1. rhombohedral Br12 Ca7 Te1 [R-3]: HSE06 hybrid DFT calculated min. direct gap 5.00 eV, calculated band gap with SOC 4.75 eV
2. monoclinic Bi1 Co1 Sb14 Te24 [Cm]: r²SCAN+rVV10 ρ 6.48 g/cc, energy relative to competing phases 25 meV/atom, cohesive energy (E_coh) 2.79 eV per atom, DOS at EF 0.21 per eV per atom
3. monoclinic titanium trisulphide [P2_1/m], Ag_i defect: the study of a defect (r²SCAN+rVV10, against HSE06's band edges) ΔHf of the defect at EF = E_VBM + Eg/2 in its most favorable growth limit 1.18 eV, interstitial E_f at EF = Eg/2 (elemental chemical potential) 1.07 eV
4. hexagonal Bi3 O1 Te3 [P6_3/m]: r²SCAN+rVV10 elongation of the crystal's equilibrium form 1, flatness of the equilibrium crystal habit 1.202, relative area of the most exposed facet family in the Wulff construction 52 %, average surface energy of the equilibrium crystal shape 0.34 J/m², nanoparticle formation energy (size 5 nm) -0.304 eV per atom, degree of sphericity of the equilibrium crystal habit 0.95
5. orthorhombic Sb3 Sc4 Te1 [Cmmm]: r²SCAN+rVV10 (remark: 100% if the elements aren't told apart) relative area of the most exposed facet family in the Wulff construction 68 %
6. Fe7Ni3 [C2/m], (20-1) surface: r2SCAN meta-GGA γ_surf 2.41 J/m²
7. stibnite (Sb2S3) [Pnma]: r²SCAN+rVV10 cell volume per atom 25.8 A^3/atom; vs experiment: volume = 24.33 Å³/atom (225 K, diffraction)
8. orthorhombic Cu1 O2 Rb1 [Cmcm]: r²SCAN+U bulk modulus 38 GPa
9. Rh3Ir [Pm-3m], (111) surface: r2SCAN meta-GGA WF 5.24 eV
10. V5GeSi2 [Fmmm], (151) surface: r2SCAN meta-GGA WF 4.17 eV
11. tetragonal B2 Ir5 Ni1 Sc2 [P4/mbm], (101)-oriented surface, no spin: r2SCAN meta-GGA γ_surf 2.50 J/m²
12. hexagonal Al3 Er1 Ni2 [P6/mmm]: r2SCAN meta-GGA (remark: 4f moments left out) magnetization M 0.00 μB/atom